Simulation summary

We ran DFT-PBEsol on Sr2InTaO6 (I4/m) (on the lattice of Sr2GaTaO6) (remark: without LO-TO splitting) and found that its top optical phonon is 922 cm⁻¹.
We ran PET-OMat-S (machine-learned potential) on Sc$_{2}$BeP$_{2}$Te (P$\bar{6}$m2) (remark: without LO-TO splitting) and found that its top optical phonon is 893 cm⁻¹.
We ran SevenNet-0 (machine-learned potential) on KYCuO3 (Imm2) (remark: without LO-TO splitting) and found that its top optical phonon is 550 cm⁻¹.
When VZrSi$_{2}$ (Pmc2$_{1}$) is calculated with MACE-MPA-0 (machine-learned potential) (remark: without LO-TO splitting), the top optical phonon is 434 cm⁻¹.
We ran PET-OMAD-S+D3(BJ) (machine-learned potential) on InBNP (P$\bar{6}$m2) (remark: doubtful: it relaxed to a cell whose proportions differ from the given one's by over 8%; without LO-TO splitting) and found that its top optical phonon is 754 cm⁻¹.
When GeSb$_{2}$S$_{4}$ (R3m) (pressurized to 3 GPa) is calculated with r2SCAN+rVV10 (remark: without LO-TO splitting), the top optical phonon is 309 cm⁻¹.
When GaAl3N4 (P-4m2) (-3.6% biaxial strain in the (110) plane) is calculated with CHGNet 0.3.0 (machine-learned potential) (remark: without LO-TO splitting), the top optical phonon is 721 cm⁻¹.
We ran DFT-PBEsol on WO3 (P4/nmm) (remark: without LO-TO splitting) and found that its top optical phonon is 1036 cm⁻¹.
We ran SevenNet-l3i5 (machine-learned potential) on barium aluminum tantalate (Ba$_{2}$AlTaO$_{6}$) (P4/mmm) (remark: without LO-TO splitting) and found that its top optical phonon is 669 cm⁻¹.
When CsReS4 (I41/amd) is calculated with DFT-PBEsol (remark: without LO-TO splitting), the top optical phonon is 510 cm⁻¹.
Experimentally, unstrained CdTe (F-43m) has a highest zone-centre phonon of 141 cm⁻¹ (Raman scattering). We ran PBE+D3(BJ) on zinc-blende cadmium telluride (F$\bar{4}$3m) ([111] axis strained uniaxially by -0.5%) (remark: without LO-TO splitting) and found that its top optical phonon is 145 cm⁻¹.
We ran SevenNet-0+D3(BJ) (machine-learned potential) on SnHfSi$_{2}$O$_{8}$ (I$\bar{4}$m2) (remark: without LO-TO splitting) and found that its top optical phonon is 985 cm⁻¹.
We ran PBE+D3(BJ) on SnPbO$_{2}$ (P4mm) ([001] axis strained uniaxially by +1%) (remark: without LO-TO splitting) and found that its top optical phonon is 430 cm⁻¹.
We ran PET-OMat-S (machine-learned potential) on Cr$_{3}$Si$_{4}$As$_{2}$ (C222) (remark: without LO-TO splitting) and found that its top optical phonon is 424 cm⁻¹.
We ran DFT-PBE on CaF2-type platinum dialuminide ((001) in-plane biaxial strain of -1%) (remark: without LO-TO splitting) and found that its top optical phonon is 296 cm⁻¹.
We ran PET-MAD-S 1.6 (machine-learned potential) on Na3ScF2Cl4 (I4/mmm) (remark: without LO-TO splitting) and found that its top optical phonon is 553 cm⁻¹.
We ran DFT-PBEsol on TiSi2O6 (C222) (+1.5% biaxial strain in the (001) plane, other dimensions held) (remark: without LO-TO splitting) and found that its top optical phonon is 1109 cm⁻¹.
When MgCoO2 (P3m1) is calculated with PET-OMat-S (machine-learned potential) (remark: not the ground state; without LO-TO splitting), the top optical phonon is 511 cm⁻¹.
We ran vdW-DF2 on fluorite-type CoSi2 (Fm-3m) (+0.8% biaxial strain in the (001) plane) (remark: without LO-TO splitting) and found that its top optical phonon is 301 cm⁻¹.
When a 2D sheet of InLiCl$_{4}$ is calculated with PBE+D3(BJ) (remark: without LO-TO splitting), the top optical phonon is 342 cm⁻¹.
We ran PBE+D3(BJ) on GaIn$_{3}$Se$_{2}$S$_{2}$ (P3m1) (remark: without LO-TO splitting) and found that its top optical phonon is 283 cm⁻¹.
We ran DFT-PBE on lanthanum aluminate (LaAlO$_{3}$) (I4/mcm) ((001) in-plane biaxial strain of +3%) (remark: without LO-TO splitting) and found that its top optical phonon is 712 cm⁻¹.
We ran DFT (r2SCAN) on Al$_{4}$NiPt$_{3}$ (R3) ((0001) in-plane biaxial strain of +1%) (remark: without LO-TO splitting) and found that its top optical phonon is 360 cm⁻¹.
We ran DFT-PBEsol on PbSi$_{5}$N$_{8}$ (R$\bar{3}$m) (remark: without LO-TO splitting) and found that its top optical phonon is 876 cm⁻¹.
We ran DFT (r2SCAN) on AgAuCd$_{2}$ (Fm$\bar{3}$m) (remark: without LO-TO splitting) and found that its top optical phonon is 123 cm⁻¹.
When CdHgCo$_{2}$ (Fm$\bar{3}$m) is calculated with DFT-PBE (remark: not the ground state; without LO-TO splitting), the top optical phonon is 189 cm⁻¹.
We ran PET-MAD-S 1.6 (machine-learned potential) on GaInN$_{2}$ (P3m1) (remark: without LO-TO splitting) and found that its top optical phonon is 659 cm⁻¹.
Experimentally, SnO2 (P42/mnm) has a highest zone-centre phonon of 776 cm⁻¹ (rutile, B2g Raman). When tetragonal rutile tin dioxide is calculated with rigid-ion Morse (force field) (remark: without LO-TO splitting), the top optical phonon is 857 cm⁻¹.
We ran DFT-PBE on BiScO$_{2}$Te (I4mm) ((110) in-plane biaxial strain of -3%) (remark: without LO-TO splitting) and found that its top optical phonon is 501 cm⁻¹.
We ran PET-MAD-S 1.6 (machine-learned potential) on RhRu$_{3}$ (Pm$\bar{3}$m) (+3% (110) biaxial strain, out-of-plane dimension fixed) (remark: without LO-TO splitting) and found that its top optical phonon is 173 cm⁻¹.
When Si0.75Ge0.25 (diamond-type random alloy, Fd-3m) is measured, the highest zone-centre phonon is 502 cm⁻¹ (film, 300 K, Raman scattering). When GeSi$_{3}$ (P3m1) ([0001] axis strained uniaxially by -1.6%) is calculated with DFT-PBE (remark: without LO-TO splitting), the top optical phonon is 484 cm⁻¹.
Experiment gives NaI (Fm-3m) a highest zone-centre phonon of 115 cm⁻¹ (film, far-infrared transmission). We ran DFT-PBEsol on NaCl-type sodium iodide (remark: without LO-TO splitting) and found that its top optical phonon is 118 cm⁻¹.